## zirconium dialuminide (I4₁/amd, tetragonal)
r²SCAN results
energy of formation: -0.6 eV/atom
expt.: ZrAl2 (P63/mmc): formation enthalpy -147 kJ/mol (298.15 K, value recommended from a review of earlier thermodynamic measurements)

## Ti₂CaO₅ (P1, triclinic)
HSE results
net moment: 0.0 μB/atom

## Mg₂SbBr₄ (R3̄m, rhombohedral)
vdW-DF3-opt2 results
calculated band gap: 0.5 eV

## diphosphorus pentoxide (C2/c, monoclinic)
r²SCAN results
hole self-trapping energy: 1.17 eV
depth of the self-trapped hole's level: 2.76 eV

## Hf₃RbN₄ (R3̄m, rhombohedral)
r²SCAN results
energy of formation: -1.6 eV/atom

## Au2Al3Bi (P-3m1)
r²SCAN results
bulk modulus: 67 GPa

## niobium(V) oxide (C2/m, monoclinic)
r2SCAN+rVV10 results
volume: 16 Å³/atom
expt.: Nb2O5 (C2/c): volume 11.91 Å³/atom (diffraction)

## Y3ZrTiSn3 (P-6c2), (10-11) surface
r²SCAN results
surface energy: 1.3 J/m2

## hexagonal Laves phase Os₂Zr
r²SCAN results
volume: 17 Å³/atom
expt.: volume 16.57 Å³/atom (diffraction)

## lithium iridate (P1̄, triclinic)
r²SCAN results
shear modulus: 69 GPa
Young's modulus: 177 GPa

## AlY₃O₆ (Pnma, orthorhombic)
HSE results
calculated band gap: 5.9 eV

## strontium thorate (R3c, rhombohedral)
r²SCAN results
bulk modulus: 111 GPa

## YPtNbO6 (P-31c)
r²SCAN results
volume: 13 Å³/atom

## Cu₂SiSe₃ (P2₁/c, monoclinic)
r2SCAN+rVV10 results
density: 5.34 g/cm³
energy above competing phases: 72 meV/atom
cohesive energy: 3.82 eV/atom
expt.: Cu2SiSe3 (β, monoclinic, Cc): density 5.15 g/cm³

## ordered GeSe₀.₈₇₅S₀.₁₂₅ (P1̄, triclinic)
HSE results
calculated band gap with spin-orbit coupling: 1.40 eV

## (111) Ni₄MnHf surface (F4̄3m, cubic)
r²SCAN results
remark: on the Mn side of (111), next to Hf, Mn and Ni
barrier to splitting gaseous N2 in r2SCAN: 0.52 eV
barrier to splitting adsorbed N2 in r2SCAN: 1.57 eV
transition-state energy for splitting N2 in r2SCAN: 0.52 eV
energy of N2's fragments side by side in r2SCAN: -2.07 eV

## (101) Mo₂V₂C₃ surface (C2/m, monoclinic)
r²SCAN results
work function: 4.3 eV

## RuCoFe₃Mn₃Zr₄ (P3m1, trigonal)
r²SCAN results
remark: the magnetic order is undecided
largest atomic moment: 3.01 μB
magnetisation: 0.00 T
size of the spin polarisation at Fermi level: 0.00 %
lead of parallel spins over the best other order: -1 meV per magnetic atom

## (111) ScY₃O₆ surface (Ia3̄, cubic)
r²SCAN results
ionization energy: 5.7 eV

## MnBiAgTeO₆ (P2₁, monoclinic)
HSE results
net moment: 0.0 μB/atom

## Al₂Os₂Lu₃Dy₅ (F4̄3m, cubic)
r²SCAN results
shear modulus: 26 GPa
Young's modulus: 70 GPa

## Ta₂Mg₂SrBaN₆ (P2₁/m, monoclinic)
r²SCAN results
calculated band gap: 2.0 eV

## Ca2Al6O11 (P42/mnm), (111) surface
r²SCAN results
surface energy: 1.9 J/m2

## Ga₄Re₁₂W₁₃ (I4̄3m, cubic), no spin
r²SCAN results
volume: 16 Å³/atom

## (010) ZrSc₄N₅ surface (Immm, orthorhombic)
r2SCAN+rVV10 results
work function: 2.4 eV

## Sc₂₉S₃₅ (R3̄, rhombohedral)
r²SCAN results
bulk modulus: 65 GPa

## Sr2MgTeO6 (C2/m), (11-2) surface
r²SCAN results
surface energy: 1.4 J/m2

## Cu₂Pt₃Mg (Cmmm, orthorhombic)
r²SCAN results
volume: 14 Å³/atom

## CoCu₁₁Sr₃RbO₁₆ (Cm, monoclinic)
HSE results
largest atomic moment: 1.75 μB
magnetisation: 0.18 T
lead of parallel spins over the best other order: -75 meV per magnetic atom

## VTi₃O₆ (R3̄, rhombohedral)
r²SCAN results
energy above competing phases: 0 meV/atom
states at Fermi level: 0.20 per eV per atom

## CuYO₂ (P2₁/m, monoclinic), no spin
r2SCAN+U results
energy of formation: -2.6 eV/atom

## Mn5Si3-type Y₅Si₃
r²SCAN results
shear modulus: 57 GPa
Young's modulus: 136 GPa